According to PW91, stannite Cu2CdSiTe4 (+2.4% uniaxial strain along [110]) has a calculated band gap of 0.29 eV.

According to SevenNet-l3i5 (machine-learned potential), LuScSi2O7 (space group #5) has an isotropic shear modulus μ (Hill approximation) of 67.54 GPa and an isotropic Young's modulus in the Voigt–Reuss–Hill (VRH) scheme of 176.6 GPa.

According to MACE-MPA-0 (machine-learned potential), Ta4NiS8 (space group #164) (remark: doubtful: it includes the strain energy of another functional's geometry) has a ΔEf of -0.95 eV atom⁻¹.

According to PBE+D3(BJ), Ga3N2P (space group #38) has a calculated band gap of 0.00 eV.

At the LDA level, HfSnSe4 (space group #123) shows a density of states N(E) averaged over approximately EF ± 0.2 eV of 0.613 states/eV per atom.

According to vdW-DF2, YGaN2 (space group #156) (remark: doubtful) has a hole eff. mass (directional harmonic avg.) of 1.691 m₀.

At the vdW-DF-C09 level, La4Bi3 (space group I-43d) shows a density of states N(E) averaged over approximately EF ± 0.4 eV of 0.959 states/eV per atom.

At the SevenNet-0 (machine-learned potential) level, Pb6C5Ge (space group #156) shows a ΔEf of 1.35 eV atom⁻¹.

At the PET-MAD-S 1.6 (machine-learned potential) level, Na2AgBi3S6 (space group #12) (+1% biaxial strain in the (001) plane) shows a cell volume per atom of 23.6 A^3/atom.

At the PBE level, VWCr2N2 (space group #99) (on the lattice of NbWCr2N2) (remark: doubtful) shows a density of states N(E) averaged over approximately EF ± 0.2 eV of 0.517 states/eV per atom.

According to rigid-ion Morse (force field), CuAlTi2O6 (space group R3) has a cell volume per atom of 9.5 A^3/atom.

According to LDA, CdSnO3 (space group #12) (-2.4% biaxial strain in the (100) plane, other dimensions held) has an electron effective mass m* of 0.18 m₀.

At the PBE level, ordered GeS0.2Te0.8 (space group #139) (remark: doubtful: the gap is so narrow that the bands may be crossed or inverted) shows a calculated band gap of 0.08 eV.

At the PBEsol level, RbI (space group #221) (on the lattice of KI) (remark: without LO-TO splitting) shows a top zone-centre optical mode of 80 cm-1. Experimentally, RbI (Fm-3m) has a highest zone-centre phonon of 76 cm⁻¹ (film, far-infrared transmission).

According to revTPSS, hexagonal close-packed Ti has a density of states N(E) averaged over approximately EF ± 0.2 eV of 1.021 states/eV per atom.

According to PET-MAD-S 1.6 (machine-learned potential), ordered In0.5Ga0.5Te0.5Se0.5 (space group #10) (-1.6% uniaxial strain along [001]) has an E(ε) − E(0) of 1.035 meV per atom and a uniaxial stress (tension positive) of -0.818 GPa.

According to PET-OMAD-S (machine-learned potential), SnCd2Se3 (space group #139) has an isotropic shear modulus μ (Hill approximation) of 26.77 GPa, an isotropic Young's modulus in the Voigt–Reuss–Hill (VRH) scheme of 70.42 GPa, an elastic stiffness constant C11 of 95.01 GPa, an elastic stiffness constant C12 of 58.07 GPa, an elastic stiffness constant C13 of 35.29 GPa and an elastic stiffness constant C33 of 124.8 GPa.

At the GFN1-xTB (tight binding) level, GeSi11 (space group #5) shows an electron effective mass m* of 0.37 m₀.

At the PW91+U level, Ti3VO8 (space group #12) (-0.75% biaxial strain in the (100) plane) shows a largest local spin magnetic moment μ_spin of 0.964 μ_B.

According to PET-OMat-S+D3(BJ) (machine-learned potential), ordered Hf0.5Zr0.5S2 (space group #12) (+1% biaxial strain in the (100) plane) has an E(ε) − E(0) of 2.082 meV per atom and an average of the two in-plane principal stresses (tension taken as positive) of 1.554 GPa.

According to AM05, Cr2AlB2 (space group Cmmm) has a density of states N(E) averaged over approximately EF ± 0.2 eV of 0.479 states/eV per atom.

According to PBE+U, NaTi4Ni3O12 (space group #204) has a largest local spin magnetic moment μ_spin of 1.690 μ_B.

According to r2SCAN, a 2D sheet of Sn2GeZnO4 has a minimum optical phonon frequency ω_min at the Γ point (imaginary modes negative) of -143.4 cm-1.

According to PBE+D3(BJ), HfSSe (space group #156) (+1% uniaxial strain along [11-20]) has an E(ε) − E(0) of 0.685 meV per atom and a uniaxial stress (tension positive) of 1.213 GPa.

At the MACE-MPA-0 (machine-learned potential) level, MnRuPtPd (space group Pmmm) (remark: not the ground state) shows a bulk modulus of 199 GPa.

At the PBE level, B2 MgLa shows a density of states N(E) averaged over approximately EF ± 0.2 eV of 1.065 states/eV per atom, a ⟨vF⟩ of 3.427 10⁵ m/s, an isotropic shear modulus μ (Hill approximation) of 21.26 GPa, an isotropic Young's modulus in the Voigt–Reuss–Hill (VRH) scheme of 52.92 GPa, an elastic stiffness constant C11 of 47.00 GPa and an elastic stiffness constant C12 of 28.32 GPa.

According to LDA, MgGeO2 (space group #99) (remark: doubtful: the cell is unstable against strain in DFT) has an elastic stiffness constant C11 of 64.32 GPa, an elastic stiffness constant C12 of 93.23 GPa, an elastic stiffness constant C13 of 0.81 GPa, an elastic stiffness constant C33 of 15.02 GPa and an elastic stiffness constant C44 of -14.63 GPa.

According to EAM (force field), FeAu2Ni4 (space group R-3m) has a bulk modulus of 131 GPa.

According to LDA, AgLiS (space group Cmcm) (+2% biaxial strain in the (010) plane) has a d_max from Li to its first coordination shell of 2.420 Å and a lattice strain Δd/d0 of the (010) planes of -1.495 %.

According to r2SCAN, MgCd4ZnTe6 (space group Cm) (-0.5% biaxial strain in the (001) plane) has a hole eff. mass (directional harmonic avg.) of 0.260 m₀.

According to HSE06, Ga7P4Sb3 (space group Cm) (Cm order with 57% unlike pairs) has a calculated band gap of 1.12 eV.

According to LDA, Zr4As5P3 (space group Pm) has a density of states N(E) averaged over approximately EF ± 0.4 eV of 0.187 states/eV per atom.